Ge4Sn (I-4m2)
functional: PET-MAD-S 1.6 (machine-learned potential)
elastic constant C44: 39.42 GPa
Poisson's ratio (Hill average): 0.261
Vickers hardness (empirical estimate): 4.734 GPa
longitudinal speed of sound in a polycrystal: 4.253 km/s
transverse speed of sound in a polycrystal: 2.420 km/s
elastic Debye temperature: 272.5 K

CdZn2S2Te (P3m1)
functional: PET-OMat-S (machine-learned potential)
elastic constant C44: 17.07 GPa

Zr$_{2}$Ta$_{3}$N$_{5}$ (R-3m, rhombohedral)
functional: MACE-MPA-0 (machine-learned potential)
elastic constant C44: 126.5 GPa
Poisson's ratio (Hill average): 0.386
longitudinal speed of sound in a polycrystal: 5.974 km/s
transverse speed of sound in a polycrystal: 2.573 km/s
elastic Debye temperature: 384.2 K

HfZrNbN3 (I4mm)
functional: SevenNet-l3i5 (machine-learned potential)
elastic constant C44: 81.12 GPa
Poisson's ratio (Hill average): 0.326
longitudinal speed of sound in a polycrystal: 6.556 km/s
transverse speed of sound in a polycrystal: 3.329 km/s
elastic Debye temperature: 489.3 K

ZrSn$_{4}$S$_{10}$ (P-3m1, trigonal)
functional: PET-OMat-S+D3(BJ) (machine-learned potential)
elastic constant C44: 10.67 GPa
Poisson's ratio (Hill average): 0.244

Ba$_{2}$MnVO$_{6}$ (P4/mmm, tetragonal)
functional: MACE-MPA-0 (machine-learned potential)
elastic constant C44: 81.83 GPa

InAgO (P4/mmm, tetragonal)
functional: LDA
elastic constant C44: 0.26 GPa

GaB$_{3}$As$_{4}$ (P3m1, trigonal)
functional: MACE-MPA-0 (machine-learned potential)
elastic constant C44: 41.01 GPa
Poisson's ratio (Hill average): 0.319
Vickers hardness (empirical estimate): 6.657 GPa
longitudinal speed of sound in a polycrystal: 5.611 km/s
transverse speed of sound in a polycrystal: 2.895 km/s
elastic Debye temperature: 384.1 K

hexagonal K3Bi (P63/mmc)
functional: PBEsol
elastic constant C44: 4.48 GPa
longitudinal speed of sound in a polycrystal: 2.527 km/s
transverse speed of sound in a polycrystal: 1.391 km/s
elastic Debye temperature: 130.7 K

awaruite (Ni$_{3}$Fe), lattice fixed to that of Ni$_{3}$Al
functional: PBEsol
elastic constant C44: 132.8 GPa
largest spin moment on one atom: 2.862 μB
measured: unstrained Ni3Fe (Cu3Au type, Pm-3m): ordered moment 2.97 μB (for Fe, ordered, neutron diffraction); unstrained Ni3Fe (Pm-3m): C44 123 GPa (rectangular parallelepiped resonance)

Li3Zn (Fm-3m), on the lattice of Li3Au
functional: PBEsol
elastic constant C44: 24.01 GPa
Poisson's ratio (Hill average): 0.348

SnZnSe2 (I4/mcm)
functional: PET-OMAD-S (machine-learned potential)
remark: doubtful
elastic constant C44: 0.52 GPa
Poisson's ratio (Hill average): 0.437

Sr$_{2}$TiMnO$_{6}$ (P4/mmm, tetragonal)
functional: MACE-MPA-0 (machine-learned potential)
elastic constant C44: 96.52 GPa

Pb$_{2}$SnSe$_{3}$ (P-3m1, trigonal), lattice fixed to that of Pb$_{2}$SnS$_{3}$
functional: SevenNet-0 (machine-learned potential)
elastic constant C44: 47.10 GPa
Poisson's ratio (Hill average): 0.364
longitudinal speed of sound in a polycrystal: 3.507 km/s
transverse speed of sound in a polycrystal: 1.620 km/s
elastic Debye temperature: 182.5 K

InSbNAs (P3m1, trigonal)
functional: PBE
elastic constant C44: 22.29 GPa
Poisson's ratio (Hill average): 0.363
longitudinal speed of sound in a polycrystal: 3.941 km/s
transverse speed of sound in a polycrystal: 1.826 km/s
elastic Debye temperature: 212.8 K

CoNi$_{4}$Si$_{10}$ (R-3m, rhombohedral)
functional: SevenNet-0 (machine-learned potential)
elastic constant C44: 16.69 GPa
Poisson's ratio (Hill average): 0.435
longitudinal speed of sound in a polycrystal: 6.076 km/s
transverse speed of sound in a polycrystal: 2.054 km/s
elastic Debye temperature: 293.8 K

ordered InAs$_{0.5}$Sb$_{0.5}$ (P3m1, trigonal)
functional: PBEsol
elastic constant C44: 19.92 GPa
Poisson's ratio (Hill average): 0.301
Vickers hardness (empirical estimate): 3.318 GPa
longitudinal speed of sound in a polycrystal: 3.700 km/s
transverse speed of sound in a polycrystal: 1.974 km/s
elastic Debye temperature: 208.1 K

Cd3HgZn2Te6 (P3m1)
functional: Stillinger-Weber (force field)
elastic constant C44: 15.94 GPa
Poisson's ratio (Hill average): 0.319
longitudinal speed of sound in a polycrystal: 3.406 km/s
transverse speed of sound in a polycrystal: 1.755 km/s
elastic Debye temperature: 184.4 K

Ge$_{7}$C$_{5}$ (R3, rhombohedral)
functional: GFN1-xTB (tight binding)
elastic constant C44: 53.33 GPa
Poisson's ratio (Hill average): 0.249
Vickers hardness (empirical estimate): 11.05 GPa
longitudinal speed of sound in a polycrystal: 6.357 km/s
transverse speed of sound in a polycrystal: 3.675 km/s
elastic Debye temperature: 497.9 K

YSc$_{2}$AlN$_{4}$ (P4/mmm, tetragonal)
functional: MACE-MPA-0 (machine-learned potential)
elastic constant C44: 129.0 GPa
Poisson's ratio (Hill average): 0.224
longitudinal speed of sound in a polycrystal: 8.698 km/s
transverse speed of sound in a polycrystal: 5.186 km/s
elastic Debye temperature: 748.2 K

Zr$_{3}$Nb$_{3}$C$_{2}$N$_{4}$ (P4mm, tetragonal)
functional: PET-MAD-S 1.6 (machine-learned potential)
elastic constant C44: 89.65 GPa

L12 Cu$_{3}$Au, lattice fixed to that of Co$_{3}$Au
functional: AM05
elastic constant C44: 117.9 GPa
Poisson's ratio (Hill average): 0.367
longitudinal speed of sound in a polycrystal: 4.826 km/s
transverse speed of sound in a polycrystal: 2.210 km/s
elastic Debye temperature: 323.5 K
measured: unstrained Cu3Au (Pm-3m): Debye temperature 284 K; unstrained Cu3Au (fcc, Pm-3m): C44 66.3 GPa (single crystal, ordered)

gold (Fm-3m, cubic)
functional: PBEsol
elastic constant C44: 35.15 GPa
Poisson's ratio (Hill average): 0.435
longitudinal speed of sound in a polycrystal: 3.277 km/s
transverse speed of sound in a polycrystal: 1.113 km/s
elastic Debye temperature: 146.6 K
measured: C44 42.3 GPa (single crystal, 298 K), Poisson's ratio 0.424 (fcc (A1)), longitudinal speed of sound 3.24 km/s (approximate), transverse speed of sound 1.2 km/s (approximate), Debye temperature 165 K (fcc)

RuNi$_{2}$Co$_{3}$ (P3m1, trigonal)
functional: MACE-MPA-0 (machine-learned potential)
elastic constant C44: 79.97 GPa
Poisson's ratio (Hill average): 0.292
longitudinal speed of sound in a polycrystal: 5.960 km/s
transverse speed of sound in a polycrystal: 3.229 km/s
elastic Debye temperature: 474.9 K